Calculated properties

formula; symmetry; system; functional; remark; calculated band gap [eV]; experiment
Li2Ga2SeTe3; C2; -; DFT-PBEsol; -; 1.8; -
Sc2CuIn; P4/mmm; -; SG4; -; 0.0; -
ZnMg₂SSe₂; Cmc2₁; -; DFT-HSE06; -; 3.6; -
Zn₂MgCdTe₄; I4̄; -; GW (G₀W₀@PBEsol); -; 2.2; -
GaGeO₃; P3̄1m; -3.6% [112̄0] uniaxial strain, lateral dimensions fixed; DD-PBE0; -; 5.3; -
VWS₃Se; P3m1; -; r2SCAN-L; -; 0.0; -
AgZnZrHf; P4mm; lattice fixed to that of HfZrAuAg; DFT-HSE06; -; 0.0; -
Pt₂Pd₃Mg; P3̄m1; lattice fixed to that of MgPd₃Ag₂; PBEsol+SOC; -; 0.0; -
Sc₃C₂; P3̄m1; -; DFT (LDA); -; 0.0; -
TaPt2Ag; P4/mmm; on the lattice of HfPt2Ag; rev-vdW-DF2; -; 0.0; -
In₆P₃As₂Sb; P3m1; -; DFT (LDA); -; 0.0; -
Zn₃BeSe₄; R3m; -; PBEsol+D3(BJ); -; 1.5; -
CrMoV₂; Fm3̄m; -; BLYP; -; 0.0; -
ordered ScP₀.₅As₀.₅; R3̄m; -; DFT-r2SCAN; -; 0.0; -
MoNa₃O₃F₃; R3; -4.5% (0001) biaxial strain; r2SCAN0; -; 6.7; -
RbCsH₂Br₄; I422; lattice fixed to that of CsRbH₂Cl₄; r2SCAN0+SOC; -; 6.7; -
Mn₅MgSSe₅; Cm; -; PBEsol+DMFT; not the ground state; 2.1; -
Zn₂MgO₃; P4̄m2; -; GW (G₀W₀@r2SCAN); -; 3.1; Zn2MgO3 (alloy, P63mc): band gap 3.99 eV (film, optical transmission)
Nowotny–Juza ZnLiAs; -; uniaxially strained by -1% along [110]; M11; -; 5.6; unstrained ZnLiAs (F-43m): band gap 1.51 eV
Cd₃MgSe₂Te₂; Amm2; -; HSE12; -; 1.9; -
NbRbS₂; P6̄m2; lattice fixed to that of KNbS₂; HSE03; -; 1.0; -
Ni₃La₂Ge; P6̄m2; -0.5% (0001) biaxial strain; DFT-HSE06; -; 0.0; -
IrKS₂; R3m; uniaxially strained by -1.5% along [0001]; DFT (LDA); -; 1.0; -
GaCu₂ScO₄; P3̄m1; -; DFT-HSE06; -; 2.5; -